Calculated properties

Formula	Symmetry	Case	Theory	Remark	Result	lab value
PdTl$_{2}$Cl$_{3}$Br	Amm2	-	vdW-DF3-opt2	-	formation energy -0.91 eV per atom	-
ZnIn	I4$_{1}$/amd	keeping the InSn lattice	r²SCAN+D3(BJ)-ATM	-	density of states within about 0.2 eV of the Fermi level 0.445 states/eV per atom; mean Fermi velocity 13.19 10⁵ m/s	-
Cd$_{4}$ZnBeS$_{6}$	Cm	-	AM05	doubtful: it includes the strain energy of another functional's geometry	formation energy -0.66 eV per atom	-
Ba$_{4}$As$_{2}$HBr	R$\bar{3}$m	+3% biaxial strain parallel to (0001)	PBEsol	-	lowest optical phonon at the zone centre (negative if imaginary) 41.40 cm⁻¹; mean electronic relative permittivity 7.255; long-wavelength refractive index (mean over directions) 2.693	-
NbTaHfC$_{2}$	Imm2	-	optB88-vdW	doubtful: it includes the strain energy of another functional's geometry	formation energy -0.75 eV per atom	-
CaB$_{2}$ZrO$_{6}$	R$\bar{3}$c	-	PBEsol	-	elastic Debye temperature 522.4 K	-
WNb$_{3}$S$_{8}$	C2/m	-	vdW-DF3-opt2	-	density of states within about 0.4 eV of the Fermi level 0.501 states/eV per atom	-
Mo$_{4}$Al	I4/m	-	mBEEF	-	density of states within about 0.2 eV of the Fermi level 0.539 states/eV per atom	-
MgBa$_{2}$Te$_{2}$F$_{2}$	P$\bar{4}$m2	-	SevenNet-0 (machine-learned potential)	-	formation energy -2.46 eV per atom	-
zinc orthosilicate-III	-	+1% biaxial strain parallel to (010), zero out-of-plane strain	PET-OMat-S (machine-learned potential)	-	energy relative to the unstrained cell 1.544 meV/atom; mean in-plane stress, positive in tension 1.910 GPa	-
MgHgS2	P3m1	-	HSE06	-	lattice constant a 4.114 Å; lattice constant c 13.28 Å; density 4.931 g/cm³; mean distance to the nearest neighbour 2.493 Å; shortest distance from S to its first shell of neighbours 2.453 Å; longest distance from S to its first shell of neighbours 2.567 Å	-
Al$_{2}$InN$_{3}$	Imm2	+1% biaxial strain parallel to (010)	r2SCAN	-	longest distance from In to its first shell of neighbours 2.179 Å; strain normal to the (010) plane -0.527 %	-
Sn$_{3}$SiGe$_{4}$	Cm	at 1.5 GPa	PBEsol	-	volume 26.1 Å³ per atom	-
TaW3	Immm	-	PBEsol	-	formation energy -0.09 eV per atom	-
Nb$_{3}$Se$_{2}$Te$_{4}$	P3m1	at 2 GPa	HSE06	-	density of states within about 0.2 eV of the Fermi level 0.799 states/eV per atom	-
In$_{4}$N$_{3}$P	P3m1	-	r2SCAN	-	density of states within about 0.2 eV of the Fermi level 0.087 states/eV per atom	-
MgB2C2	I4/mcm	-	PBEsol+D3(BJ)	-	volume 8.8 Å³ per atom	-
AlMgSr$_{2}$	P4mm	-	HISS	doubtful	density of states within about 0.2 eV of the Fermi level 0.588 states/eV per atom	-
lanthanum(II) bromide	R3m	-	vdW-DF-cx	-	volume 32.8 Å³ per atom	LaBr2 (P63/mmc): volume 33.71 Å³/atom (diffraction)
RhTa$_{5}$	P4/mmm	+2% biaxial strain parallel to (001), zero out-of-plane strain	PBEsol	-	density of states within about 0.2 eV of the Fermi level 0.841 states/eV per atom; energy relative to the unstrained cell 20.39 meV/atom; mean in-plane stress, positive in tension 9.264 GPa	-
SnHfCd$_{2}$O$_{6}$	R3	-	LC-ωPBE	-	calculated band gap 9.09 eV	-
PbSnCa$_{4}$Te$_{6}$	C2/m	-	PBEsol	-	formation energy -1.20 eV per atom	-
Sb$_{6}$WO$_{12}$	R$\bar{3}$	-	r²SCAN+D3(BJ)	-	static dielectric constant 18.0	-
As$_{4}$Te$_{4}$SeS	P2/m	-	LDA	-	volume 25.0 Å³ per atom	-